{"formula": "BiSI", "sg": "P21/m", "case": "in the BiSBr lattice", "xc": "DD-RSH-CAM", "computed smallest direct gap [eV]": 2.469, "measured": "unstrained BiSI (Pnma): smallest direct gap = 1.63 eV (room-temperature photoluminescence peak)"}
{"formula": "scheelite-type ScVO4", "sg": "I41/a", "xc": "evGW0@r²SCAN", "computed smallest direct gap [eV]": 4.573, "measured": "ScVO4 (I41/amd): optical gap = 3.49 eV (77 K, lowest band of the luminescence excitation spectrum)"}
{"formula": "GaAuSe2", "sg": "I-42d", "case": "in the AgGaSe2 lattice", "xc": "HSE06 hybrid DFT", "computed smallest direct gap [eV]": 0.195}
{"formula": "K2TeCl4I2", "sg": "I4/m", "xc": "DD-r²SCANH", "computed smallest direct gap [eV]": 3.714}
{"formula": "SnGeSi4", "sg": "P3m1", "case": "+1.6% uniaxial strain along [0001]", "xc": "HSE06 hybrid DFT", "remark": "doubtful", "computed smallest direct gap [eV]": 0.538}
{"formula": "MgBa2Se2I2", "sg": "I4/mmm", "case": "in the Ba2MgS2I2 lattice", "xc": "GGA-PBEsol", "computed smallest direct gap [eV]": 2.118}
{"formula": "GaIn5As2Sb4", "sg": "C2", "xc": "HISS", "computed smallest direct gap [eV]": 0.505}
{"formula": "GaIn2Cd3P3Se3", "sg": "Cm", "case": "-0.8% (010) biaxial strain", "xc": "DD-r²SCANH", "computed smallest direct gap [eV]": 1.650}